Simulation summary

Compound; Symmetry; Case; measured; Theory; Remark; Result
TaScSr2O6; C2/m; -; -; PBE; -; "crystal density 6.137 g/cm^3; mean NN distance 2.123 angstrom; a 9.937 angstrom; lattice parameter b 5.752 angstrom; cell length c 5.775 angstrom; conventional-cell β 125.4 °"
In2RbCsCl6; F-43m; -; -; r2SCAN; -; "crystal density 3.326 g/cm^3; mean NN distance 2.845 angstrom; a 10.97 angstrom; average In-site bond length (6 nearest neighbors) 2.742 angstrom"
SnTi2PbO6; P4mm; -; -; r2SCAN; -; "crystal density 6.463 g/cm^3; mean NN distance 1.969 angstrom; a 5.414 angstrom; cell length c 4.537 angstrom; average Sn-site bond length (4 nearest neighbors) 2.326 angstrom"
Mo2NaO4; Fd-3m; -; -; PBEsol; not the ground state; "crystal density 5.443 g/cm^3; mean NN distance 2.081 angstrom; a 8.797 angstrom; average Na-site bond length (4 nearest neighbors) 2.142 angstrom"
W6PtAl; Pm-3; +0.5% biaxial strain in the (001) plane; -; PBE; -; "crystal density 17.25 g/cm^3; mean NN distance 2.563 angstrom; d_min(W–first shell) 2.471 angstrom; maximum distance from W to its first-shell neighbors 3.087 angstrom; lattice strain Δd/d_0 of the (001) planes -0.243 %"
Hf2GeSiO8; Pmmm; -; -; PBEsol; -; "crystal density 7.583 g/cm^3; mean NN distance 1.916 angstrom; a 3.005 angstrom; lattice parameter b 6.469 angstrom; cell length c 6.599 angstrom; average Hf-site bond length (6 nearest neighbors) 2.027 angstrom"
zirconium(IV) silicate (ZrSiO4); P-421m; -; ZrSiO4 (zircon, I41/amd): density 4.68 g/cm³ (298 K, approximate); PBE; -; "crystal density 4.857 g/cm^3; mean NN distance 1.847 angstrom; a 4.549 angstrom; cell length c 6.057 angstrom; average Zr-site bond length (6 nearest neighbors) 2.094 angstrom"
lithium zinc phosphide (LiZnP); F-43m; -; a = 5.76 Å; PBEsol; -; "crystal density 3.756 g/cm^3; mean NN distance 2.457 angstrom; a 5.674 angstrom; average P-site bond length (8 nearest neighbors) 2.457 angstrom"
Ga2NP; P-6m2; -; -; PBE+D3(BJ); -; "crystal density 3.919 g/cm^3; mean NN distance 2.091 angstrom; a 3.622 angstrom; cell length c 6.879 angstrom; average Ga-site bond length (3 nearest neighbors) 2.091 angstrom"
Zn2SSe; R-3m; -; -; PBEsol; -; "crystal density 5.882 g/cm^3; mean NN distance 2.553 angstrom; a 3.629 angstrom; cell length c 17.95 angstrom; average Zn-site bond length (6 nearest neighbors) 2.575 angstrom"
SiSSe; P1; -; SiSSe (phase not stated): density 2.67 g/cm³ (orthorhombic, shock-synthesised, X-ray density); PBEsol; -; "crystal density 3.256 g/cm^3; mean NN distance 2.196 angstrom; a 5.918 angstrom; lattice parameter b 6.012 angstrom; cell length c 8.015 angstrom; average Si-site bond length (4 nearest neighbors) 2.220 angstrom"
hcp platinum; -; -; Pt (cubic, Fm-3m): density 21450 kg/m³ (293 K); PBE; -; "crystal density 20.59 g/cm^3; mean NN distance 2.758 angstrom; a 2.758 angstrom; cell length c 4.776 angstrom; average Pt-site bond length (12 nearest neighbors) 2.814 angstrom"
MoLiKN2; P-4m2; -; -; PBE; -; "crystal density 3.389 g/cm^3; mean NN distance 2.157 angstrom; a 3.770 angstrom; cell length c 5.859 angstrom; average Mo-site bond length (4 nearest neighbors) 1.964 angstrom"
Sn2ZnCdO6; R3; ordered R3 structure with 77% unlike-atom pairs; -; PBE; -; "crystal density 6.769 g/cm^3; mean NN distance 2.082 angstrom; a 5.485 angstrom; cell length c 28.88 angstrom"
Al8Cu2Ni5Rh; Cmmm; -; -; PBEsol; -; "crystal density 6.282 g/cm^3; mean NN distance 2.497 angstrom; a 5.804 angstrom; lattice parameter b 8.207 angstrom; cell length c 8.206 angstrom; average Rh-site bond length (14 nearest neighbors) 2.688 angstrom"
B20 cobalt monosilicide; -; -; density 6.6 g/cm³ (cubic), a = 4.438 Å (B20 (FeSi type)); PBE; -; "crystal density 6.648 g/cm^3; mean NN distance 2.316 angstrom; a 4.430 angstrom; average Si-site bond length (13 nearest neighbors) 2.544 angstrom"
FeTiPb2O6; P4/mmm; -; -; PBEsol; -; "crystal density 8.797 g/cm^3; mean NN distance 2.065 angstrom; a 3.897 angstrom; cell length c 7.633 angstrom; average Pb-site bond length (12 nearest neighbors) 2.737 angstrom"
antiperovskite Ca3SbN; -; uniaxially strained by +1% along [110]; -; PBEsol; -; "crystal density 3.813 g/cm^3; mean NN distance 2.601 angstrom; d_min(N–first shell) 2.397 angstrom; maximum distance from N to its first-shell neighbors 2.411 angstrom; mean transverse strain ε_trans -0.165 %"
Ti3Pt2Nb; Pmc21; -; -; LDA; -; "crystal density 11.12 g/cm^3; mean NN distance 2.640 angstrom; a 4.422 angstrom; lattice parameter b 8.272 angstrom; cell length c 5.118 angstrom; avg. 1NN shell distance (Ti site) 2.739 angstrom"
WTiS3Te; P3m1; -; -; rev-vdW-DF2; -; "crystal density 6.269 g/cm^3; mean NN distance 2.479 angstrom; a 3.291 angstrom; cell length c 12.86 angstrom; average Ti-site bond length (6 nearest neighbors) 2.586 angstrom"
MgZnSn2O6; R3; -; -; PBEsol; -; "crystal density 6.161 g/cm^3; mean NN distance 2.038 angstrom; a 5.294 angstrom; cell length c 14.10 angstrom; average Sn-site bond length (6 nearest neighbors) 2.089 angstrom"
PbFCl-type CaFCl; -; -; a = 3.894, c = 6.818 Å (PbFCl type, single crystal, X-ray diffraction); r2SCAN; -; "crystal density 3.050 g/cm^3; mean NN distance 2.553 angstrom; a 3.878 angstrom; cell length c 6.846 angstrom; average Ca-site bond length (4 nearest neighbors) 2.353 angstrom"
SnInAgO4; Pmc21; -; -; PBEsol; -; "crystal density 7.406 g/cm^3; mean NN distance 2.129 angstrom; a 3.256 angstrom; lattice parameter b 10.14 angstrom; cell length c 5.507 angstrom; average Ag-site bond length (5 nearest neighbors) 2.397 angstrom"
GaY3N4; P3m1; -; -; PBEsol; -; "crystal density 5.093 g/cm^3; mean NN distance 2.145 angstrom; a 3.762 angstrom; cell length c 10.44 angstrom; average Y-site bond length (4 nearest neighbors) 2.236 angstrom"